AuInSn (#12) | r²SCAN (remark: doubtful: it includes the strain energy of another functional's geometry) | energy of formation -0.14 eV per atom
AuCuIn2 (#187) | PET-OMat-S (machine-learned potential) | energy of formation 0.01 eV per atom
GaBiS (R-3m) | r2SCAN+rVV10 | energy of formation -0.31 eV per atom
Cd3Zn2Se5 (#119) | PET-OMAD-S (machine-learned potential) | energy of formation -0.60 eV per atom
Mo3Se4Te2 (#187) | r2SCAN+D3(BJ) | energy of formation -0.57 eV per atom
Ir2Co8Ni (#12) | PBEsol | energy of formation 0.05 eV per atom
V2CrMn3 (#166) | PET-OMat-S (machine-learned potential) | energy of formation -0.10 eV per atom
Sr3Li4Si2 (#12) | SG4 (remark: doubtful: it includes the strain energy of another functional's geometry) | energy of formation -0.18 eV per atom
lithium aluminate (#160) | RPA@r2SCAN (remark: doubtful: it includes the strain energy of another functional's geometry) | energy of formation -2.75 eV per atom [experiment: LiAlO2 (P41212): formation enthalpy -1188 kJ/mol (298.15 K, isoperibol solution calorimetry)]
SnTl2GeP4 (#42) | HSE06 (remark: doubtful: it includes the strain energy of another functional's geometry) | energy of formation 0.18 eV per atom
Cs2In2Bi2S (#139) | SOGGA (remark: doubtful: it includes the strain energy of another functional's geometry) | energy of formation -0.33 eV per atom
Mg2IrZnO6 (R3) | MACE-MPA-0 (machine-learned potential) | energy of formation -1.73 eV per atom
Ag5Zn2 (#2) | PET-MAD-S 1.6 (machine-learned potential) | energy of formation -0.02 eV per atom
Ga3Al5N7As (#156) | PBEsol | energy of formation -0.91 eV per atom
MgSnBi2 (I-42d) | TPSS | energy of formation 0.02 eV per atom
WRh3 (#221) | WC (remark: doubtful: it includes the strain energy of another functional's geometry) | energy of formation -0.25 eV per atom
InScN2 (P-3m1) | PET-OMat-S (machine-learned potential) | energy of formation -0.84 eV per atom
CdCu2O3 (#65) | RPA@r2SCAN | energy of formation -0.75 eV per atom
Mn4NiCu5 (#156) | r²SCAN (remark: not the ground state; doubtful) | energy of formation 0.11 eV per atom
Au5Cd (#189) | r²SCAN | energy of formation -0.10 eV per atom
Sc6Zn5In (#65) | PBEsol | energy of formation -0.40 eV per atom
SbBSe (#166) | HSE06 (remark: doubtful: it includes the strain energy of another functional's geometry) | energy of formation 0.53 eV per atom
Nb3TeS5 (#157) | rev-vdW-DF2 | energy of formation -1.05 eV per atom
Sr2ZnH6 (#139) | PET-MAD-S 1.6 (machine-learned potential) | energy of formation -0.44 eV per atom
SnSi2O6 (#21) | r²SCAN | energy of formation -2.49 eV per atom
SrAg2Pb2 (#129) | PET-MAD-S 1.6 (machine-learned potential) | energy of formation -0.27 eV per atom
Co4Cu5 (I4/mmm) | PBEsol | energy of formation 0.14 eV per atom
C6H8Tl2O4 (#2) | r2SCAN+D3(BJ) | energy of formation -0.37 eV per atom
In7PAs4Sb2 (R3m) | r²SCAN (remark: doubtful: it includes the strain energy of another functional's geometry) | energy of formation -0.32 eV per atom
HgScAu (#63) | PBEsol | energy of formation -0.64 eV per atom
cubic magnesium peroxide | HSE06 | energy of formation -1.79 eV per atom [experiment: formation enthalpy -622 kJ/mol, or -2.15 eV/atom (298 K)]
Pb2SnTi3O9 (#65) | LDA | energy of formation -2.73 eV per atom